First-principles data

We ran DFT-PBEsol on ordered Mg0.5Zn0.5Se0.5Te0.5 (space group R3m, no. 160) and found that its volume is 27.4 Å³ per atom.

We ran rev-vdW-DF2 on MoSe2 (space group P21/m, no. 11) (-3.6% biaxial strain in the (001) plane) and found that its volume is 20.7 Å³ per atom.

We ran SOGGA11 on InBSb2 (space group P3m1, no. 156) and found that its volume is 24.2 Å³ per atom.

We ran DFT (LDA) on C16H8S3 (space group P212121, no. 19) and found that its volume is 10.3 Å³ per atom. In experiments on C16H8S3 (P212121), the volume is 11.37 Å³/atom (173 K, diffraction).

When PdRuSc2 (space group Fm-3m, no. 225) is calculated with LAK, the volume is 17.8 Å³ per atom.

We ran DFT-r2SCAN on GaCoSrO6 (space group P312, no. 149) and found that its volume is 13.0 Å³ per atom.

We ran DFT-HSE06 on Li2MoO4 (space group Fd-3m) and found that its volume is 10.7 Å³ per atom. Measurements on Li2MoO4 (R-3) find a volume of 13.49 Å³/atom (150 K, diffraction).

We ran DFT-PBEsol on LaCoGe (space group P4/nmm) (spins alternating (100) planes) and found that its volume is 19.8 Å³ per atom. In experiments on LaCoGe (P4/nmm), the volume is 20.60 Å³/atom (diffraction).

We ran rVV10 on C10H8As3O6V (space group C2, no. 5) and found that its volume is 13.0 Å³ per atom.

We ran DFT-HSE06 on K2NaSbO4 (space group I-4) (remark: doubtful: it relaxed to a cell whose proportions differ from the given one's by over 8%) and found that its volume is 19.2 Å³ per atom.

When Bi2NiBa (space group Cmcm, no. 63) is calculated with PET-OMat-S (machine-learned potential), the volume is 29.6 Å³ per atom.

We ran r2SCAN+D3(BJ) on Zr3S4Te2 (space group P3m1, no. 156) and found that its volume is 25.3 Å³ per atom.

When CaCdAs (space group C2/m) is calculated with DFT-HSE06, the volume is 26.0 Å³ per atom.

When ordered Sn0.3Ge0.4Si0.3 (space group Imm2, no. 44) (-0.75% biaxial strain in the (001) plane) is calculated with DFT-HSE06, the volume is 25.1 Å³ per atom.

When Al2PdCo2IrMn2 (space group P4mm, no. 99) is calculated with DFT-PBEsol, the volume is 12.7 Å³ per atom.

We ran DFT-r2SCAN on hexagonal WC (space group P-6m2, no. 187) (+1.5% biaxial strain in the (11-20) plane) and found that its volume is 10.6 Å³ per atom. Experiment gives unstrained WC (P-6m2) a volume of 10.38 Å³/atom (diffraction).

We ran DFT-PBEsol on GaU (space group Cmmm, no. 65) (started as Cmmm) (remark: doubtful) and found that its volume is 19.1 Å³ per atom. When GaU (Cmcm) is measured, the volume is 21.03 Å³/atom (diffraction).

We ran PET-OMat-S (machine-learned potential) on FeRh4AuGa2 (space group P4/mmm) (+1.5% biaxial strain in the (001) plane) (remark: doubtful: it relaxed to a cell whose proportions differ from the given one's by over 8%) and found that its volume is 14.5 Å³ per atom.

When CaNa2Ge (space group Fm-3m, no. 225) is calculated with DFT-HSE06, the volume is 24.2 Å³ per atom.

When CaAu5Si2 (space group Immm) (-0.5% uniaxial strain along [010]) is calculated with DFT-PBEsol, the volume is 18.5 Å³ per atom.

We ran PET-OMat-S (machine-learned potential) on Al4Pt2Mo2Ta (space group C222, no. 21) (at 4 GPa) and found that its volume is 15.4 Å³ per atom.

When cubic CaSiO3 perovskite (-0.75% biaxial strain in the (001) plane) is calculated with DFT-PBEsol, the volume is 9.0 Å³ per atom. Experimentally, unstrained CaSiO3 (P-1) has a volume of 12.56 Å³/atom (diffraction).

When Li6PO5I (space group F-43m, no. 216) is calculated with BEEF-vdW, the volume is 11.7 Å³ per atom.

We ran MACE-MPA-0 (machine-learned potential) on Ag2Co2TeO6 (space group C2/m) and found that its volume is 14.9 Å³ per atom.